Compound, Symmetry, Case, expt., Method, Remark, Result
monoclinic CeO4P, P2_1/c, -, bulk modulus 121 GPa (polycrystal), LDA, -, bulk elastic modulus 128 GPa
tetragonal SiU3, I4/mcm, -, volume 19.77 Å³/atom (diffraction), rVV10, -, atomic volume 20.3 A^3/atom
monoclinic HKO, P2_1/c, -, "a = 5.947 Å (77 K, neutron powder diffraction, on the paper's own axes)", revPBE+D3, -, lattice constant a 5.667 angstrom; unit cell dimension b 3.966 angstrom; c-axis lattice parameter 7.953 angstrom; unit-cell angle β 110.82 deg
brownmillerite-type Co2O5Sr2, Ima2, -, -, vdW-DF3-opt2, -, ΔHf -2.01 eV atom⁻¹
L12 NbRh3, -, -, -, rVV10, -, isotropic modulus of rigidity 141 GPa; isotropic Young's modulus 355 GPa; isotropic Poisson's ratio 0.255; C11 380 GPa; C12 172 GPa; C13 172 GPa
rock-salt SrTe, Fm-3m, -, -, PBE, -, atomic volume 38.0 A^3/atom
Bi12GeO20, I23, -, "C44 25.5 GPa (cubic, single crystal)", r2SCAN, -, C33 128 GPa; C44 25.2 GPa; C66 25.2 GPa
Hf5Sn3, P63/mcm, -, volume 22.19 Å³/atom (diffraction), AM05, -, atomic volume 21.2 A^3/atom
orthorhombic BNi3, Pnma, -, "volume 9.48 Å³/atom (293 K, diffraction)", revTPSS, -, atomic volume 9.0 A^3/atom
hexagonal B12Ga3IK3S12Sm, P6_322, -, optical gap 2.35 eV (diffuse reflectance), HSE06+D3, 4f levels left out, calculated band gap Eg 3.45 eV
layered perovskite O4RuSr2, -, -, "a = 3.872, c = 12.735 Å (300 K, neutron powder diffraction)", r²SCANh, -, lattice constant a 3.874 angstrom; c-axis lattice parameter 12.718 angstrom
monoclinic O11Pr2Te4, C2/c, -, -, BEEF-vdW, 4f levels left out, calculated min. direct gap 3.55 eV
PbCuAsS3, Pmn21, on the r2SCAN structure, band gap 1.33 eV (295 K), r²SCANh, -, calculated min. direct gap 1.65 eV
beta-FeSi2, -, -, -, r²SCAN+rVV10, -, E_coh 5.16 eV atom⁻¹
mullite-type BiMn2O5, -, -, bulk modulus 138 GPa (synchrotron powder XRD in diamond anvil cell), r²SCAN+U, -, bulk elastic modulus 145 GPa
orthorhombic HfO3Pb, Pbam, -, -, revPBE+D3, -, isotropic modulus of rigidity 74.7 GPa; isotropic Young's modulus 188 GPa; isotropic Poisson's ratio 0.256; C11 205 GPa; C12 85.8 GPa; C13 56.8 GPa
Cs2TlAgBr6, Fm-3m, -, band gap 0.95 eV, r²SCAN0, -, calculated band gap Eg 1.03 eV
orthorhombic ErSi, Cmcm, -, "a = 4.19, b = 10.35, c = 3.78 Å (diffraction, on the paper's own axes)", r²SCAN+rVV10, -, lattice constant a 4.207 angstrom; unit cell dimension b 10.372 angstrom; c-axis lattice parameter 3.786 angstrom
ThMn12-type Be12Ti, -, -, -, r²SCANh, -, ΔHf -0.16 eV atom⁻¹
CsCl-type GdRh, -, -, "Debye temperature 198 K (CsCl type, polycrystal, calorimetric, heat pulse calorimetry)", HSE06, -, Debye temperature θD 230 K
orthorhombic Cl2Cr, Pnnm, -, -, HSEsol, -, calculated min. direct gap 3.58 eV
tetragonal B8Cd12Ge17O58, P-4, -, "a = 14.928, c = 4.697 Å (293 K, diffraction)", PBEsol, -, lattice constant a 14.949 angstrom; c-axis lattice parameter 4.719 angstrom
ceria (CeO2), Fm-3m, based on the r2SCAN crystal structure, "smallest direct gap 3.37 eV (fluorite, powder, diffuse reflectance)", mBJ, -, calculated min. direct gap 2.10 eV
orthorhombic As2O5, P2_12_12_1, -, volume 12.07 Å³/atom (diffraction), r²SCANh, -, atomic volume 12.1 A^3/atom